First-principles data

SevenNet-l3i5 (machine-learned potential) gives MgNdNi2P2 [No. 164] a K_0 of 132 GPa.
SCAN gives cubic perovskite SrFeO3 [Pm-3m] a magnetization M of 0.8 μB/atom. Measurements on it find a saturation moment per atom of 0.7 μB (in a saturating field, 4 K, pulsed-field magnetization along [111]).
HSE06 predicts that TiRuAl2 [F-43m] (+2.25% biaxial strain in the (111) plane) has a unit-cell edge length a of 6.160 Å, a mass per unit volume of 5.770 g cm⁻³, an average nearest-neighbor distance of 2.596 Å, a shortest Ti–neighbor distance in the first coordination shell of 2.581 Å, a distance from titanium to the furthest atom in its first coordination sphere of 2.696 Å and an out-of-plane strain normal to (111) of -1.091 %.
HSE06 predicts that Co2Ag2Ru3 [No. 8] (remark: doubtful: it relaxed to a cell whose proportions differ from the given one's by over 8%) has a formation energy of 0.3 eV per atom.
RPA@PBEsol gives MnAlGe [I4mm] (remark: doubtful: it includes the strain energy of another functional's geometry) a formation energy of -0.2 eV per atom.
r2SCAN predicts that KFeO3 [R-3] has a largest atomic spin magnetic moment of 2.512 μ_B.
HSE06+BSE predicts that SO3 (sulphur trioxide) [No. 14] (+1% uniaxial strain along [001]) has a binding energy of the lowest Q = 0 exciton of 2.239 eV, an optical gap (lowest bright exciton) of 5.826 eV and a refractive index at 589 nm including excitonic effects of 1.698.
LDA predicts that Pb3Cd2S5 [No. 139] (-1.5% biaxial strain in the (100) plane) (remark: doubtful) has an average electron effective mass of 0.23 m_0.
r²SCAN-L gives α-ThSi2-type lanthanum disilicide an average DOS within approximately ±0.2 eV of the Fermi level of 0.469 states/eV per atom.
PET-MAD-S 1.6 (machine-learned potential) gives Hf3CdHg2Ga6 [C2/m] (at 9 GPa) a mean atomic volume of 17 Å^3/atom.
PBEsol gives AuSn [No. 71] an average DOS within approximately ±0.4 eV of the Fermi level of 0.467 states/eV per atom.
OFR2 gives Ni2CuAl [No. 10] a mean atomic volume of 11 Å^3/atom.